Simulation summary

[PET-MAD (a learned potential that was trained on r2SCAN), at its own relaxed structure and not DFT's] SnF4 [I4/mmm]: mean atomic volume = 13.2 Å³/atom [experiment: volume 13.01 Å³/atom (diffraction)]
[r2SCANh] luberoite (Pt5Se4): E_f = -0.42 eV per atom [experiment: formation enthalpy -63.4 kcal/mol, or -0.305 eV/atom (298 K)]
[r2SCAN+D4] cohenite (Fe3C): spin magnetic moment of Fe = 2.44 Bohr magnetons
[r2SCAN0] Eu [Im-3m]: spin magnetic moment of Eu = 7.34 Bohr magnetons [experiment: Eu (phase not stated): ordered moment 5.9 μB (for Eu, 4.2 K, neutron diffraction)]
[r2SCAN0] B20 OsSi, on the r2SCAN structure: computed minimum direct band gap = 1.96 eV [experiment: band gap 0.34 eV (cubic FeSi type, 300 K)]
[r2SCAN+D4] Hf3Ge2 [P4/mbm]: mean atomic volume = 18.6 Å³/atom
[BEEF-vdW, with its ensemble's spread] C14 HfMn2 [P63/mmc]: E_f = -0.25 eV per atom [experiment: formation enthalpy -60.9 kJ/mol (powder, high-temperature direct synthesis calorimetry)]
[G₀W₀@HSE06] Te-I, on the r2SCAN+rVV10 structure: computed electronic band gap = 0.64 eV [experiment: band gap 0.33 eV]
[HSE06] SrN6 [Fddd]: electronic dielectric constant = 2.75
[PET-MAD (a learned potential that was trained on r2SCAN), at its own relaxed structure and not DFT's] AlOCl [Pmmn]: mean atomic volume = 15.2 Å³/atom [experiment: volume 16.71 Å³/atom (diffraction)]
[HSEsol] FeTbO3 [Pnma]: E_f = -2.85 eV per atom [experiment: formation enthalpy -1372 kJ/mol (298.15 K, solid-state electrochemical cells and DSC)]
[HSE06+D3] MnCuO2 [C2/m]: computed electronic band gap = 2.21 eV
[r2SCAN+D3] monoclinic MnBiO3 [C2/c]: magnetic moment = 0.80 Bohr magnetons per atom [experiment: saturation moment per atom 0.72 μB (monoclinic perovskite)]
[PBE0] cubic PbCsCl3 [Pm-3m], on the r2SCAN+rVV10 structure: computed minimum direct band gap = 3.29 eV
[r2SCANh] layered perovskite Sr2RuO4 [I4/mmm]: spin magnetic moment of Ru = 0.98 Bohr magnetons
[HSE06] AlNiY [P-62m]: mean atomic volume = 18.1 Å³/atom
[MS2] α-SrSiO3 [C2/c]: lattice constant a = 12.347 Å, b = 7.151 Å, lattice parameter c = 10.883 Å, lattice parameter β = 111.67 ° [experiment: a = 12.305, b = 7.129, c = 10.861 Å (single crystal, single-crystal diffraction, on the paper's own axes)]
[LDA] Sc5Si3 [P63/mcm]: mean atomic volume = 18.5 Å³/atom
[HSEsol] spinel Fe2GeO4: E_f = -1.72 eV per atom
[PET-OMat (a learned potential that was trained on PBE), at its own relaxed structure and not DFT's] C14 HfAl2 [P63/mmc]: E_f = -0.44 eV per atom
[r2SCAN+rVV10] cubic ZrO2: mean atomic volume = 10.9 Å³/atom [experiment: volume 11.34 Å³/atom (diffraction)]
[PBE+U] MnBr2 [P-3m1]: lattice constant a = 3.944 Å, lattice parameter c = 7.244 Å [experiment: a = 3.873, c = 6.272 Å]
[PBE0] gamma-CuI [F-43m]: incompressibility = 37 GPa [experiment: bulk modulus 36.6 GPa (powder, high-pressure neutron diffraction)]
[HSEsol] cubanite (Fe2CuS3) [Pnma]: computed electronic band gap = 1.77 eV